DFT results

Within PBE, tetragonal Al8Mn4Nd (I4/mmm, no. 139) is found to have a lattice parameter along the a axis of 8.921 Å and a unit-cell edge length c of 5.067 Å.
Within PBE, orthorhombic SnTiS4 (Imma, no. 74) (uniaxial strain ∥ [001]: -0.5%) is found to have a lattice parameter along the a axis of 6.987 Å, a cell length b of 7.449 Å, a unit-cell edge length c of 10.33 Å, a crystallographic density Dx of 3.641 g/cc, an avg. NN distance rNN of 2.481 Å and a min. Sn–1NN distance of 2.574 Å.
Within rev-vdW-DF2, monoclinic GaInCl2Br2 (C2/m, no. 12) (-2% equibiaxial strain in (100)) is found to have a lattice parameter along the a axis of 11.73 Å, a cell length b of 3.628 Å, a unit-cell edge length c of 8.008 Å, a crystallographic density Dx of 4.336 g/cc, an avg. NN distance rNN of 2.576 Å and a min. In–1NN distance of 3.136 Å.
monoclinic Y2La4O9 (C2/m, no. 12) was studied in PBE, where its lattice parameter along the a axis equals 13.90 Å, its cell length b equals 3.862 Å, its unit-cell edge length c equals 9.036 Å, its crystallographic density Dx equals 6.176 g/cc, its avg. NN distance rNN equals 2.328 Å and its lattice parameter β (conventional cell) equals 103.4 °.
Within PBEsol, monoclinic MoSnCu6S8 (Pm, no. 6) (+1% equibiaxial strain in (001)) is found to have a lattice parameter along the a axis of 6.241 Å, a cell length b of 7.528 Å, a unit-cell edge length c of 6.313 Å, a crystallographic density Dx of 4.772 g/cc, an avg. NN distance rNN of 2.272 Å and a min. Sn–1NN distance of 2.425 Å. Experimentally, unstrained MoSnCu6S8 (hemusite) has a density of 4.47 g/cm³.
orthorhombic TiZrSi4 (F222, no. 22) (+1.6% equibiaxial strain in (001)) was studied in PBE, where its lattice parameter along the a axis equals 5.047 Å, its cell length b equals 8.628 Å, its unit-cell edge length c equals 8.766 Å, its crystallographic density Dx equals 4.375 g/cc, its avg. NN distance rNN equals 2.612 Å and its min. Si–1NN distance equals 2.592 Å.
Within PBEsol, hexagonal CuAuCs6O2 (P-6m2, no. 187) (+0.5% equibiaxial strain in (0001)) is found to have a lattice parameter along the a axis of 7.771 Å, a crystallographic density Dx of 4.978 g/cc, an avg. NN distance rNN of 2.986 Å, a min. Cs–1NN distance of 2.760 Å and a maximum first-shell bond length around cesium of 2.761 Å.
Within PBEsol, monoclinic NiPdTi2Si4 (Pm, no. 6) (pressure: 1.5 GPa) is found to have a lattice parameter along the a axis of 4.718 Å, a cell length b of 3.702 Å, a unit-cell edge length c of 6.275 Å, a crystallographic density Dx of 5.659 g/cc, an avg. NN distance rNN of 2.397 Å and a min. Si–1NN distance of 2.352 Å.
Within PBEsol, trigonal Zn6SeTe5 (P3m1, no. 156) is found to have a lattice parameter along the a axis of 4.233 Å, a unit-cell edge length c of 20.88 Å, a crystallographic density Dx of 5.683 g/cc and an avg. NN distance rNN of 2.578 Å.
trigonal CuAuBrI (P3m1, no. 156) was studied in PBE+D3(BJ), where its lattice parameter along the a axis equals 4.088 Å, its unit-cell edge length c equals 21.50 Å, its crystallographic density Dx equals 7.479 g/cc and its avg. NN distance rNN equals 2.707 Å.
orthorhombic Zn3MgO4 (Pmm2, no. 25) (-2% equibiaxial strain in (001)) was studied in PBEsol, where its lattice parameter along the a axis equals 3.171 Å, its cell length b equals 6.322 Å, its unit-cell edge length c equals 4.676 Å, its crystallographic density Dx equals 5.039 g/cc, its avg. NN distance rNN equals 1.964 Å and its min. O–1NN distance equals 1.953 Å.
hexagonal Fe2SrLi2 (P63/mmc, no. 194) was studied in PBE, where its lattice parameter along the a axis equals 9.587 Å and its unit-cell edge length c equals 7.229 Å.
LaNi2As2 (P4/nmm) was studied in PBE, where its lattice parameter along the a axis equals 4.273 Å, its unit-cell edge length c equals 9.487 Å, its crystallographic density Dx equals 7.787 g/cc, its avg. NN distance rNN equals 2.573 Å, its min. Ni–1NN distance equals 2.406 Å and its maximum first-shell bond length around nickel equals 2.457 Å. As measured, it has c = 9.47 Å (tetragonal CaBe2Ge2-type, diffraction).
Within PBE, CaCdZn (Ima2) is found to have a lattice parameter along the a axis of 4.785 Å, a cell length b of 8.019 Å, a unit-cell edge length c of 7.547 Å, a crystallographic density Dx of 4.997 g/cc, an avg. NN distance rNN of 2.870 Å and a min. Cd–1NN distance of 2.768 Å.
Within PBE+U, monoclinic Co2LiF7 (C2/c, no. 15) is found to have a lattice parameter along the a axis of 17.03 Å, a cell length b of 4.870 Å, a unit-cell edge length c of 5.490 Å and a lattice parameter β (conventional cell) of 91.30 °.
orthorhombic SnSiO4 (Cmmm, no. 65) (uniaxial strain ∥ [100]: -1.6%) was studied in PBEsol, where its lattice parameter along the a axis equals 6.175 Å, its cell length b equals 6.432 Å, its unit-cell edge length c equals 2.980 Å, its crystallographic density Dx equals 5.914 g/cc, its avg. NN distance rNN equals 1.829 Å and its min. Si–1NN distance equals 1.735 Å.